Simulation summary

Calculations on C10H4N4S4 (P2_1/c) with DD-RSH-CAM yield a calculated band gap of 3.5 eV. When it is measured, the optical gap is 2.61 eV (powder, diffuse reflectance).
Calculations on LiScZr2O6 (R3) with N12-SX yield a calculated band gap of 6.2 eV.
Calculations on La3CoO (Pm-3m) with HSE06 yield a calculated band gap of 0.0 eV.
With HSE06, we obtain for ordered Ba0.5Sr0.5RhO3 (P3m1) a calculated band gap of 0.0 eV.
With r2SCAN+D3(BJ), we obtain for AgTe2O5 (C2/c) (-1.6% biaxial strain in the (001) plane) a calculated band gap of 0.0 eV.
Calculations on CuAlTe2 (copper aluminum ditelluride) (Pmn2_1) with HSE06 yield a calculated band gap of 1.0 eV. Experiment gives CuAlTe2 (I-42d) a band gap of 2.06 eV (approximate).
With HSE06+D3, we obtain for CTe2 (carbon ditelluride) (Pa-3) (remark: doubtful: two programs disagree under rev-vdW-DF2) a calculated band gap of 2.1 eV.
Calculations on HfSn3S7Se (R3m) (-2.4% biaxial strain in the (0001) plane) with TASK yield a calculated band gap of 1.3 eV.
Calculations on TiOsFeAl (F-43m) (+1.2% biaxial strain in the (001) plane) with HSE06 yield a calculated band gap of 0.0 eV.
Calculations on Pd2Fe3Co2 (Cm) (on the lattice of Mn2Fe3Co2) with HSE06 yield a calculated band gap of 0.0 eV.
With r2SCAN, we obtain for AcAuTeO6 (P312) (on the lattice of AcCuTeO6) (remark: doubtful: a missing or small moment may come from starting with too little spin, or none) a calculated band gap of 0.0 eV.
With HSE06@PBE, we obtain for LiAlZr2O6 (Pmm2) a calculated band gap of 3.9 eV.
With r2SCAN, we obtain for BaY2Se3 (P-3m1) (P-3m1 order) a calculated band gap of 0.0 eV.
With GW (G₀W₀@r2SCAN), we obtain for ordered GaTa0.25Nb0.75O4 (C2) (-3.6% uniaxial strain along [001], other dimensions held) a calculated band gap of 5.0 eV.
Calculations on CaLaInSn (Amm2) with r2SCAN yield a calculated band gap of 0.0 eV.
Calculations on AgCu2O4 (Imma) (-0.5% biaxial strain in the (010) plane) with MS0 yield a calculated band gap of 0.0 eV.
Calculations on SnSeTe (P1) (on the lattice of WSeTe) with HSE06+D3(BJ) yield a calculated band gap of 0.0 eV.
Calculations on Zr2AuGa3 (R-3m) (+2.4% biaxial strain in the (11-20) plane) with WC yield a calculated band gap of 0.0 eV.
Calculations on CrAl3 (I4/mmm) (-2% uniaxial strain along [001]) with HSE06 (remark: not the ground state) yield a calculated band gap of 0.0 eV.
With TM, we obtain for C24H10F24N10Rh2 (P-1) a calculated band gap of 2.6 eV.
Calculations on In4Al3NAs6 (R3m) (+3% biaxial strain in the (0001) plane) with PBEsol yield a calculated band gap of 0.0 eV.
Calculations on SrH4O2Br2 (C2/m) with PBEsol yield a calculated band gap of 4.8 eV.
Calculations on Ga3AlSbAs3 (P3m1) with r2SCAN yield a calculated band gap of 0.0 eV.
Calculations on H3PO4 (phosphoric acid) (Cm) with HSE06+D3 (remark: doubtful: it relaxed to a cell whose proportions differ from the given one's by over 8%) yield a calculated band gap of 7.8 eV.